compound & symmetry & method & volume [Å³/atom] & experiment \\
\hline
orthorhombic Fe$_2$MnSb & Cmcm, #63 & r2SCAN meta-GGA & 16.1 & - \\
rhombohedral NiMn$_2$FeO$_6$ & R3, #146 & r2SCAN meta-GGA & 9.8 & - \\
zinc blende ZnPo & - & r2SCAN meta-GGA & 31.6 & volume 31.39 Å³/atom (diffraction) \\
monoclinic CuH$_2$F$_4$ & P2$_1$/c, #14 & r2SCAN+rVV10 & 9.1 & - \\
Cr3BC & Cmcm & DFT (PBE) & 9.2 & - \\
Ti4AlSnC2 & P-6m2 & r2SCAN meta-GGA & 14.4 & - \\
potassium hexafluorobismuthate & R-3, #148 & DFT (PBE) & 25.1 & KBiF6 (P-4c2): volume 17.33 Å³/atom (diffraction) \\
monoclinic KLaSiS$_4$ & P2$_1$, #4 & r2SCAN meta-GGA & 26.3 & - \\